Task: estimate the HSE06+D3 result for tin tetrafluoride (space group C2/c, #15).
Answer: volume 11.2 Å³/atom
Experiment gives SnF4 (I4/mmm) a volume of 13.01 Å³/atom (diffraction).

Task: estimate the PBEsol result for iron mononitride (space group I4/mmm, #139).
Answer: volume 8.2 Å³/atom
When FeN (F-43m) is measured, the volume is 9.99 Å³/atom (diffraction).

Q: What does r²SCAN+rVV10 give for C₈H₆O₂ (space group P2₁/c, #14)?
A: The volume is 9.7 Å³/atom.

Q: What does r²SCAN give for I₄O₁₂RbSc (space group C2, #5)?
A: The volume is 16.9 Å³/atom.

Task: estimate the PBEsol+SOC result for UCo4Sn (space group F-43m) (+1% uniaxial strain along [111]).
Answer: volume 13.5 Å³/atom

Task: estimate the r²SCAN+D3(BJ) result for C₁₀H₄F₂O₂S (space group Pnma, #62) (at 1.5 GPa).
Answer: volume 10.2 Å³/atom
When C10H4F2O2S (Pnma) at ambient pressure is measured, the volume is 11.22 Å³/atom (120 K, diffraction).

Q: What does r²SCAN+rVV10 give for GeV₅ (space group P6̄2m, #189)?
A: The volume is 13.4 Å³/atom.

Task: estimate the HSE06 result for BaYMn4P4 (space group P4/mmm) (at 3 GPa) (remark: doubtful).
Answer: volume 18.9 Å³/atom

Task: estimate the PBEsol result for Co₂Mn₃ (space group C2/m, #12) (remark: not the ground state; doubtful).
Answer: volume 10.2 Å³/atom

Task: estimate the r²SCAN result for CrFeRu₂Ta₂ (space group C2/m, #12) (+1.5% uniaxial strain along [100]) (remark: doubtful).
Answer: volume 14.6 Å³/atom

Q: What does r²SCAN give for YCu3P2 (space group P-3m1)?
A: The volume is 14.9 Å³/atom.

Task: estimate the PBEsol result for InGaAl3Sb5 (space group R3m) (+3% biaxial strain in the (0001) plane).
Answer: volume 31.5 Å³/atom

Task: estimate the rVV10 result for SnWSSe3 (space group Pm).
Answer: volume 24.9 Å³/atom

Task: estimate the PBEsol result for C₅MoSi₂Ti₂ (space group P3m1, #156).
Answer: volume 11.8 Å³/atom

Q: What does PBEsol+D3 give for orthorhombic tridymite (SiO2) (space group C2221)?
A: The volume is 13.3 Å³/atom.
Measurements on SiO2 (C2221) find a volume of 15.08 Å³/atom (diffraction).

Q: What does r²SCAN give for TlVS2O8 (space group C2/m)?
A: The volume is 14.5 Å³/atom.

Task: estimate the PBEsol result for AuPd (space group R3̄m, #166) (-1.5% biaxial strain in the (11-20) plane).
Answer: volume 15.6 Å³/atom

Task: estimate the HSE06+D3(BJ) result for C₆H₄ClNO (space group P2₁, #4) (at 1 GPa).
Answer: volume 10.8 Å³/atom

Q: What does rev-vdW-DF2 give for Sb4Se3Te3 (space group R-3m)?
A: The volume is 29.8 Å³/atom.

Q: What does SevenNet-l3i5 (machine-learned potential) give for Mg₄S₅Zn (space group R3m, #160) (+0.75% uniaxial strain along [11-20])?
A: The volume is 22.6 Å³/atom.

Q: What does PET-OMAD-S (machine-learned potential) give for AlGaN₂ (space group Pmm2, #25)?
A: The volume is 10.9 Å³/atom.

Q: What does PET-OMAD-S (machine-learned potential) give for BaCaMg₄P₄ (space group Cmmm, #65)?
A: The volume is 22.2 Å³/atom.

Task: estimate the PBEsol result for HfPd₄Zn (space group F4̄3m, #216).
Answer: volume 16.0 Å³/atom

Q: What does r²SCAN+D3(BJ) give for C2H6N10O2 (space group P-1)?
A: The volume is 8.7 Å³/atom.
As measured, it has a volume of 8.77 Å³/atom (298 K, diffraction).